HSE06 hybrid DFT run on CaRbCl₃ (Pm3̄m) finished: calculated smallest direct gap = 6.554 eV
HSE06 hybrid DFT run on LiO (P6̄m2), P = 12 GPa finished: calculated smallest direct gap = 4.505 eV [expt.: LiO (P63/mmc) at ambient pressure: optical gap = 3.0 eV (powder, 295 K, UV/Vis diffuse reflectance)]
GW (G₀W₀@r²SCAN) run on AlGa₂ScN₄ (Amm2), [100] axis strained uniaxially by -0.75% finished: calculated smallest direct gap = 4.115 eV
GW (G₀W₀@r²SCAN) run on BeO (P4₂/mnm), +1% equibiaxial strain in (110) finished: calculated smallest direct gap = 10.20 eV [expt.: unstrained BeO (wurtzite, P63mc): band gap = 10.6 eV]
WC run on SnRhTiLi (F4̄3m) finished: calculated smallest direct gap = 1.453 eV
DFT (PBEsol) run on In₄CdP₄Se (R3m), [11̄00], [112̄0] shear strain component = +2.4% finished: calculated smallest direct gap = 0.342 eV
RS-DDH run on KAlH2 (Cmcm) finished: calculated smallest direct gap = 2.172 eV
DD-r²SCANH run on ordered MgS₀.₂₅Se₀.₇₅ (Pm3̄m), [001] axis strained uniaxially by -1.5% finished: calculated smallest direct gap = 3.387 eV
GW (G₀W₀@PBEsol) run on Ca₆S₅Se (C2/m), [100] axis strained uniaxially by -2% finished: calculated smallest direct gap = 4.478 eV
HSE06 hybrid DFT run on Rb₂CsI₃ (P3̄m1) finished: calculated smallest direct gap = 4.794 eV
HSE06 hybrid DFT run on In₂Au₂S₃Se (C2) finished: calculated smallest direct gap = 2.391 eV
GW (G₀W₀@r²SCAN) run on In₂LaKI₆ (R3) finished: calculated smallest direct gap = 4.234 eV
evGW0@PBEsol run on BiAuKCs (Ama2) finished: calculated smallest direct gap = 1.611 eV
HSE06 hybrid DFT run on Al₂LiNaSe₄ (I4̄) finished: calculated smallest direct gap = 3.921 eV
HSE06 hybrid DFT run on NaBiF4 (I41/amd) finished: calculated smallest direct gap = 6.232 eV, shear modulus (Hill average) = 24.58 GPa, Young's modulus (Hill average) = 65.24 GPa, elastic constant C11 = 108.5 GPa, elastic constant C12 = 30.27 GPa, elastic constant C13 = 38.59 GPa
HSE06 hybrid DFT run on YNaAs₂O₇ (C2), [100] axis strained uniaxially by -1% finished: calculated smallest direct gap = 5.893 eV
HSE06 hybrid DFT run on SiC (P4₂/mnm), +0.8% equibiaxial strain in (001) finished: calculated smallest direct gap = 4.077 eV [expt.: unstrained SiC (3C, F-43m): smallest direct gap = 6.0 eV (298 K)]
LDA (VWN) run on In₂YNaCl₆ (R3) finished: calculated smallest direct gap = 3.603 eV
TASK run on HfK₂BrI₅ (I4mm) finished: calculated smallest direct gap = 3.041 eV
HSE06 hybrid DFT run on ordered Mg₀.₅Zn₀.₅O (P4/nmm) finished: calculated smallest direct gap = 4.743 eV [expt.: Mg0.5Zn0.5O (alloy, P63mc): band gap = 4.5 eV (film)]
DFT-LDA run on HgAl2Se2Te2 (C2) finished: calculated smallest direct gap = 1.016 eV
HSEsol run on PtCaSe₆ (P1̄), fixed BaPtSe₆ cell finished: calculated smallest direct gap = 1.509 eV
HISS run on Al₂In₂NP₃ (Pmm2), [010] axis strained uniaxially by -3% finished: calculated smallest direct gap = 1.239 eV, energy relative to the unstrained cell = 8.820 meV/atom, uniaxial stress, positive in tension = -4.865 GPa
HSE06 hybrid DFT run on MgKAsCl₆ (P312), fixed KMgSbCl₆ cell finished: calculated smallest direct gap = 4.481 eV